Calculated properties

- ZrCo5 in F-43m, cubic: DFT-PBEsol volume 12.1 Å³/atom
- NbMo2C in Cmcm: DFT-PBEsol volume 13.0 Å³/atom
- YZn4Ag in F-43m, cubic: DFT-r2SCAN volume 17.1 Å³/atom
- SrZrSeO6 in P312, trigonal: DFT-r2SCAN volume 14.0 Å³/atom
- dizirconium silicide (Zr2Si) in I4/mcm, tetragonal: optB86b-vdW volume 19.2 Å³/atom; vs lab value: volume = 19.39 Å³/atom (diffraction)
- Hf3TiO8 in P-43m: DFT-r2SCAN volume 10.7 Å³/atom
- BaRu2Sn2 in I4/mmm, tetragonal: DFT-HSE06 volume 24.0 Å³/atom
- ZrFe4Pd in F-43m: MACE-MPA-0 (machine-learned potential) volume 14.0 Å³/atom
- Be2SnSiAs4 in I-4, tetragonal, biaxial ε_∥ = +1.6%, (110) plane: HISS volume 20.7 Å³/atom
- InCdAs2 in P2/m, monoclinic: BEEF-vdW volume 26.3 Å³/atom
- Pt2CuAl3 in P-3m1: DFT-r2SCAN volume 13.9 Å³/atom
- Ga2Al4InP7 in Cm, monoclinic: DFT-PBEsol volume 21.0 Å³/atom
- Os2B3 in P6_3/mmc, hexagonal: DFT-r2SCAN volume 9.6 Å³/atom
- TiRh3In2 in P4/mmm, tetragonal: MACE-MPA-0 (machine-learned potential) volume 16.4 Å³/atom
- In3GaAlP5 in Cm, at 4 GPa: rev-vdW-DF2 volume 22.8 Å³/atom
- VMnAl2 in F-43m, cubic: DFT (LDA) volume 12.3 Å³/atom